Simulation summary

tantalum trichloride [#12] was studied in B3LYP (remark: it relaxed far from the starting structure), where its a-axis length equals 6.356 Å, its length of lattice vector b equals 10.010 Å, its lattice parameter c equals 10.368 Å and its unit cell parameter beta equals 99.14 °.
Within hybrid DFT (HSE06), La3S4 [I-43d] is found to have an a-axis length of 8.715 Å. When La3S4 (I-43d) is measured, a = 8.748 Å (Th3P4 type).
Within r²SCANh, alpha-beryllium hydride [#72] is found to have an a-axis length of 4.102 Å, a length of lattice vector b of 8.948 Å and a lattice parameter c of 7.631 Å. Experiment gives it a = 4.16, b = 9.082, c = 7.707 Å (diffraction, on the paper's own axes).
MnV2O4 [Fd-3m] was studied in AM05, where its a-axis length equals 8.355 Å. Measurements on MnV2O4 (Fd-3m) find a = 8.518 Å (cubic spinel, 298 K).
Ba₃S₇Zr₂ [#136] was studied in revPBE, where its a-axis length equals 7.200 Å and its lattice parameter c equals 25.644 Å. In the lab, it shows a = 7.071, c = 25.418 Å (n=2 Ruddlesden-Popper, tetragonal, single crystal, 100 K, single-crystal X-ray diffraction).
KYbW2O8 [C2/c] was studied in MS2, where its a-axis length equals 10.633 Å, its length of lattice vector b equals 10.286 Å, its lattice parameter c equals 7.478 Å and its unit cell parameter beta equals 130.80 °.
Within PBE+U, fluorite terbium dioxide (4f electrons treated as valence) is found to have an a-axis length of 5.394 Å. When TbO2 (Fm-3m) is measured, a = 5.22 Å (fluorite type).
Within BLYP, 1:2 ordered perovskite barium magnesium niobate is found to have an a-axis length of 5.889 Å and a lattice parameter c of 7.227 Å. As measured, it has a = 5.776, c = 7.089 Å (hexagonal perovskite, ceramic, 298 K).
Within RPBE, Tm2ZnS4 [Pnma] is found to have an a-axis length of 13.547 Å, a length of lattice vector b of 7.880 Å and a lattice parameter c of 6.355 Å. In experiments on it, a = 13.308, b = 7.769, c = 6.285 Å (diffraction, on the paper's own axes).
Within revPBE, sphalerite zinc selenide is found to have an a-axis length of 5.787 Å. In experiments on it, a = 5.67 Å (cubic).
chalcostibite CuSbS2 [Pnma] was studied in DFT (PBE), where its a-axis length equals 6.139 Å, its length of lattice vector b equals 3.833 Å and its lattice parameter c equals 14.500 Å. Experiment gives it a = 6.018, b = 3.796, c = 14.495 Å (diffraction, on the paper's own axes).
Within BLYP, cubic perovskite potassium manganese fluoride [#221] is found to have an a-axis length of 4.286 Å. In the lab, KMnF3 (Pm-3m) shows a = 4.19 Å (perovskite, 298 K, cubic or pseudocubic cell).